According to MS-PBEl, Fr2PtH2 (space group I4/mmm, No. 139) has a calculated direct gap Eg,dir of 1.483 eV.
At the r²SCAN level, the (100) surface of InAl2As2Sb (space group I-4m2) (10.6 Å film) shows a calculated direct gap Eg,dir of 1.412 eV.
According to HISS, the (110) surface of Pb4SnS5 (space group I4/m, No. 87) (13.1 Å thin film) has a calculated direct gap Eg,dir of 1.926 eV.
According to HISS+SOC, the (100) surface of Hg2SeTe (space group P-4m2) (20.2 Å film) has a calculated direct gap Eg,dir of 0.534 eV.
At the GW (G0W0@r2SCAN) level, the (001) surface of ordered Si0.5Sn0.5 (space group P4_322, No. 95) (d_slab = 5.9 Å, hydrogen termination) shows a calculated direct gap Eg,dir of 3.172 eV.
According to r²SCAN, the (001) surface of alpha-AgVO3 (space group C2/c) (5.3 Å film) has a calculated direct gap Eg,dir of 2.326 eV.
According to HSE06, BaSrZnP2 (space group Cmc2_1, No. 36) has a calculated direct gap Eg,dir of 1.493 eV.
At the HSEsol+SOC level, the (100) surface of CsAsF4 (space group C2, No. 5) (15.2 Å thin film) shows a calculated direct gap Eg,dir of 6.298 eV.
At the HSE06 level, the (11-20) surface of ZnHfN2 (space group R-3m) (9.9 Å film) shows a calculated direct gap Eg,dir of 2.585 eV.
At the GW (G0W0@PBEsol) level, the (10-11) surface of Li4BaAs2 (space group R-3m, No. 166) (11.4 Å thin film) shows a calculated direct gap Eg,dir of 2.098 eV.
At the HSE12 level, CsNa2CuS2 (space group I4/mmm, No. 139) shows a calculated direct gap Eg,dir of 4.195 eV.
According to r2SCAN+D3(BJ), ScSbSe2Te (space group Cm, No. 8) has a calculated direct gap Eg,dir of 0.620 eV.
At the HSEsol level, the (100) surface of SrGaN (space group P4/nmm, No. 129) (5.7 Å thin film) shows a calculated direct gap Eg,dir of 1.343 eV.
According to rVV10, PtSe2Br2 (space group C2/m, No. 12) has a calculated direct gap Eg,dir of 0.743 eV.
At the HSE06+D3 level, an ultrathin sheet of HfSnS4 (space group Pmc2_1, No. 26) (N = 2 layers) shows a calculated direct gap Eg,dir of 1.958 eV.
According to r²SCAN, the (110) surface of Ag2SnTe3 (space group Cmc2_1, No. 36) (20.2 Å thin film) has a calculated direct gap Eg,dir of 0.567 eV.
According to HISS, the (010) surface of SrYCuS3 (space group P2_1/m, No. 11) (3.9 Å thin film) has a calculated direct gap Eg,dir of 3.357 eV.
At the LDA level, the (001) surface of ordered Ge0.5Si0.5O2 (space group P-42_1m, No. 113) (16.7 Å thin film) shows a calculated direct gap Eg,dir of 1.007 eV.
At the HISS+SOC level, the (100) surface of LuBiO3 (space group Pnma, No. 62) (9.1 Å thin film) shows a calculated direct gap Eg,dir of 3.522 eV.
At the HISS level, Ga4BAs3Sb2 (space group R3m, No. 160) shows a calculated direct gap Eg,dir of 0.724 eV and a hole effective mass mh* harmonically averaged over directions of 0.182 m_e.
According to HSE06, the (100) surface of ordered Cs0.2Rb0.8Br (space group I4/mmm, No. 139) (9.8 Å thin film) has a calculated direct gap Eg,dir of 4.794 eV.
At the HSEsol level, the (001) surface of Cs2ZrCl4Br2 (space group C2/m) (12.2 Å film) shows a calculated direct gap Eg,dir of 4.524 eV.
At the HSE06 level, a (100) film of Rb2NiH4 (about 9 Å thick (on the ordered crystal's own axes)) shows a calculated direct gap Eg,dir of 2.816 eV.
According to HISS, the (100) surface of ordered Mg0.5Zn0.5O (space group P4/nmm, No. 129) (7.5 Å thin film) has a calculated direct gap Eg,dir of 2.892 eV. Measurements on Mg0.5Zn0.5O (alloy, P63mc) find a band gap of 4.5 eV (film).